Computed values

1. Cu1 Eu1 (P6$_{3}$/mmc, #194): PBEsol+SOC net magnetic moment μ 3.6 μ_B/atom
2. α-Zn2V2O7 (C2/c), at 1.5 GPa: HSE06 calculated bandgap energy 3.9 eV
3. SnZrSe2Te2 (Cm), -3.6% biaxial strain in the (100) plane, other dimensions held: r2SCAN+D3(BJ) density of states within about 0.2 eV of the Fermi energy 0.237 states/eV per atom, E(ε) − E(0) 27.72 meV/atom, average in-plane stress (σ$_{xx}$ + σ$_{yy}$)/2 (tensile > 0) -4.433 GPa
4. B4 Mn1 (Immm, #71): optB88-vdW volume 7 A^3/atom [measured: B4 Mn1 (C2/m): volume 7.33 Å³/atom (diffraction)]
5. TiS (P63/mmc): MS-PBEl volume 15 A^3/atom [measured: volume 15.18 Å³/atom (diffraction)]
6. Li1 O2 Y1 (P4/nmm, #129): TPSS threshold energy for strong absorption (10 per micrometer) 5.210 eV, reflectance (589 nm) 11.55 %, index of refraction at 589 nm 2.030, optical constant k at λ = 589 nm 0.012, index of refraction at 193 nm 2.324, optical constant k at λ = 193 nm 0.625
7. C1 Cd1 Cr2 (R3m, #160): r2SCAN ρ$_{calc}$ 7.360 g/cm^3, nearest-neighbor distance averaged over all atoms 2.220 Å, lattice constant a 2.962 Å, length of lattice vector c 20.35 Å, average distance from the Cd site to its 12 nearest neighbors 2.949 Å
8. Ca1 Ni1 O2 (P4/mmm, #123): PBEsol density of states within about 0.2 eV of the Fermi energy 0.598 states/eV per atom, spin polarisation near the Fermi level -51.28 %